Computed values

[PET-OMAD-S+D3(BJ) (machine-learned potential)] Mg2RbAsSe (space group I-4m2, No. 119), -1.5% biaxial strain parallel to (001) (remark: without LO-TO splitting): highest phonon wavenumber at q = 0 (without LO–TO splitting) = 336 cm^-1
[PBEsol] zinc-blende BP (space group F-43m) (remark: without LO-TO splitting): highest phonon wavenumber at q = 0 (without LO–TO splitting) = 811 cm^-1; vs experiment: highest zone-centre phonon = 794 cm⁻¹ (zinc blende, 300 K, Raman scattering)
[rev-vdW-DF2] 1T-TiSSe (remark: without LO-TO splitting): highest phonon wavenumber at q = 0 (without LO–TO splitting) = 353 cm^-1
[SevenNet-l3i5 (machine-learned potential)] Al7CoTi4 (space group Imm2, No. 44) (remark: without LO-TO splitting): highest phonon wavenumber at q = 0 (without LO–TO splitting) = 372 cm^-1
[PBE+D3(BJ)] AlBNAs (space group P-6m2, No. 187), external pressure of 4.5 GPa (remark: without LO-TO splitting): highest phonon wavenumber at q = 0 (without LO–TO splitting) = 983 cm^-1
[MACE-MPA-0 (machine-learned potential)] CaCNSb (space group R3m, No. 160), external pressure of 1 GPa (remark: without LO-TO splitting): highest phonon wavenumber at q = 0 (without LO–TO splitting) = 1775 cm^-1
[r2SCAN+rVV10] 1T-TaSe2 (space group P-3m1), -1% biaxial strain in the (0001) plane (remark: without LO-TO splitting): highest phonon wavenumber at q = 0 (without LO–TO splitting) = 272 cm^-1
[LDA] In2SeS (space group P-6m2) (remark: without LO-TO splitting): highest phonon wavenumber at q = 0 (without LO–TO splitting) = 282 cm^-1
[PBEsol] InSe, atomically thin sheet, biaxial strain ε∥ = +3% (remark: without LO-TO splitting): highest phonon wavenumber at q = 0 (without LO–TO splitting) = 217 cm^-1
[PET-MAD-S 1.6 (machine-learned potential)] SnPF (space group P-6m2, No. 187) (remark: without LO-TO splitting): highest phonon wavenumber at q = 0 (without LO–TO splitting) = 267 cm^-1
[SevenNet-0 (machine-learned potential)] In7GaN8 (space group Pmm2, No. 25) (remark: without LO-TO splitting): highest phonon wavenumber at q = 0 (without LO–TO splitting) = 557 cm^-1
[PBEsol] GaCaGeH (space group P3m1, No. 156) (remark: without LO-TO splitting): highest phonon wavenumber at q = 0 (without LO–TO splitting) = 1187 cm^-1
[SevenNet-0 (machine-learned potential)] ZrSSe, atomically thin sheet (remark: without LO-TO splitting): highest phonon wavenumber at q = 0 (without LO–TO splitting) = 310 cm^-1
[MACE-MPA-0 (machine-learned potential)] Ta2LiKO6 (space group R3, No. 146) (remark: without LO-TO splitting): highest phonon wavenumber at q = 0 (without LO–TO splitting) = 908 cm^-1
[EAM (force field)] Cu2AgCo (space group P2, No. 3) (remark: without LO-TO splitting): highest phonon wavenumber at q = 0 (without LO–TO splitting) = 257 cm^-1
[PBE] LiC6 (space group P6/mmm) (remark: without LO-TO splitting): highest phonon wavenumber at q = 0 (without LO–TO splitting) = 1404 cm^-1; vs experiment: highest zone-centre phonon = 1595 cm⁻¹ (Raman)
[PET-OMAD-S (machine-learned potential)] PbCd2Se3 (space group I-4m2, No. 119) (remark: without LO-TO splitting): highest phonon wavenumber at q = 0 (without LO–TO splitting) = 176 cm^-1
[MS2] B1 SrSe (remark: without LO-TO splitting): highest phonon wavenumber at q = 0 (without LO–TO splitting) = 137 cm^-1; vs experiment: zone-centre TO phonon = 141 cm⁻¹
[PBEsol+U] MgS (space group F-43m) (remark: without LO-TO splitting): highest phonon wavenumber at q = 0 (without LO–TO splitting) = 333 cm^-1; vs experiment: MgS (Fm-3m): highest zone-centre phonon = 240 cm⁻¹ (infrared spectroscopy)
[PBE] SrTiO3 (space group R3m), +0.75% biaxial strain in the (11-20) plane (remark: without LO-TO splitting): highest phonon wavenumber at q = 0 (without LO–TO splitting) = 546 cm^-1; vs experiment: unstrained SrTiO3 (cubic perovskite, Pm-3m): highest zone-centre phonon = 546 cm⁻¹ (earlier experimental reports)
[PBEsol] anti-Ruddlesden–Popper Ca4As2O (space group I4/mmm), +2% uniaxial strain along [001] (remark: without LO-TO splitting): highest phonon wavenumber at q = 0 (without LO–TO splitting) = 436 cm^-1
[PBEsol] CdLaLiP2 (space group Pmmm, No. 47) (remark: without LO-TO splitting): highest phonon wavenumber at q = 0 (without LO–TO splitting) = 376 cm^-1
[PBEsol] LuRbF4 (space group R-3m, No. 166) (remark: without LO-TO splitting): highest phonon wavenumber at q = 0 (without LO–TO splitting) = 476 cm^-1
[GFN1-xTB (tight binding)] HfV4CN4 (space group R3m, No. 160) (remark: doubtful: it relaxed to a cell whose proportions differ from the given one's by over 8%; without LO-TO splitting): highest phonon wavenumber at q = 0 (without LO–TO splitting) = 515 cm^-1